First-principles data

When K3 O8 V3 in P3̄m1, #164 is calculated with spin-polarised G₀W₀@HSE06 (with r2SCAN+U's spin-orbit coupling added), the conduction band edge spin splitting (HSE06+G0W0 with SOC) is 0.00 eV, the fundamental gap from one-shot GW on top of HSE06 including spin–orbit effects is 3.38 eV and the separation between the CBM and the lowest empty d state in spin-orbit-corrected one-shot GW starting from HSE06 is 0.00 eV.

We ran r2SCAN meta-GGA on PKU-5 (Al4B6O15) and found that its magnetic moment per atom is 0.00 μ_B/atom.

We ran PBEsol+DMFT at 600 K with a fixed double counting, paramagnetic on Ni1 Rh2 S4 in C2/m, #12 and found that its DMFT bandgap E_g in the PM phase is 0.0 eV, its mass renormalisation factor within DMFT is 1.94, its γ per formula unit (DMFT) is 20.8 mJ/(mol K²), its maximum instantaneous local moment along a single axis (DMFT) is 1.20 μ_B and its largest screened local moment along one axis from paramagnetic DMFT is 0.53 μ_B.

When CaTh3N4 in Pm-3m is calculated with r2SCAN+rVV10, the shear modulus G is 89 GPa and the E is 228 GPa.

We ran r2SCAN meta-GGA on Dy6 Mn23 in Fm3̄m, #225 and found that its formation energy is -0.11 eV per atom.

We ran r2SCAN meta-GGA on LiCo4B4 in P42/n and found that its volume is 9.4 Å^3/atom.

When Cd1 Ga1 S1 Sb1 in Pmn2₁, #31 is calculated with r2SCAN+rVV10, the shear modulus G is 25 GPa and the E is 65 GPa.

We ran r2SCAN+rVV10 on Ga4 Sb2 Se1 Sn1 in I4̄2m, #121 and found that its B_0 is 53 GPa.

We ran r2SCAN meta-GGA on hexagonal gadolinium indate (remark: the magnetic order is undecided) and found that its magnetic moment per atom is 0.47 μ_B/atom.

When cubic antiperovskite Ca₃PN is calculated with r2SCAN+rVV10, the shear modulus G is 59 GPa and the E is 139 GPa.

We ran r2SCAN+U+rVV10 on Ca1 F5 Ti1 in C2/c, #15 and found that its shear modulus G is 29 GPa and its E is 78 GPa.

We ran r2SCAN+D4 on a (1̄11)-oriented surface of C18 F10 S2 in P1̄, #2 and found that its surface energy is 0.10 J m⁻².

When Al3 B1 C3 in P6₃/mmc, #194 is calculated with r2SCAN meta-GGA, the magnetic moment per atom is 0.00 μ_B/atom.

We ran r2SCAN+rVV10 on sodium hexafluoroscandate in P2₁/c, #14 and found that its volume is 12.6 Å^3/atom. Experimentally, it has a volume of 13.20 Å³/atom (diffraction).

We ran r2SCAN meta-GGA on Bi4 Cu3 La3 in I4̄3d, #220 and found that its volume is 25.6 Å^3/atom.

We ran r2SCAN meta-GGA on a (001)-oriented surface of Ir2 La1 Ti2 in I4/mmm, #139 and found that its surface energy is 1.52 J m⁻².

When Ag3 Nb1 S4 in P4̄3m, #215 is calculated with r2SCAN+rVV10, the magnetic moment per atom is 0.00 μ_B/atom.

We ran r2SCAN meta-GGA on cubic cadmium(II) selenide in F4̄3m, #216 and found that its shear modulus G is 15 GPa and its E is 42 GPa. Experimentally, CdSe (F-43m) has a Young's modulus of 53 GPa (film, on GaSb (211)B substrate, nanoindentation). Experimentally, CdSe (P63mc) has a shear modulus of 15 GPa (polycrystal, 298 K).

We ran r2SCAN meta-GGA on sodalite-type Ca₄Al₆O₁₂Te and found that its volume is 16.7 Å^3/atom.

We ran QSGW with the vertex on ordered ZnSe₀.₅S₀.₅ in P4̄m2, #115 and found that its vertex-corrected QSGW band gap is 3.34 eV and its minimum direct band gap from QSGW with vertex corrections is 3.34 eV.

When a (111̄)-oriented surface of Ge1 Rb1 S3 Tl2 in C2/m, #12 is calculated with r2SCAN+rVV10, the surface energy is 0.23 J m⁻².

We ran DFT-LDA on a (101̄0)-oriented surface of Al1 Bi1 Mg14 in P6̄m2, #187 and found that its surface energy is 0.67 J m⁻².

When I6 V1 Zr1 in P3̄1m, #162 is calculated with r2SCAN+D4, the formation energy is -1.01 eV per atom.

When Be1 Te2 Zn1 in P4̄m2, #115 is calculated with r2SCAN+rVV10, the magnetic moment per atom is 0.00 μ_B/atom.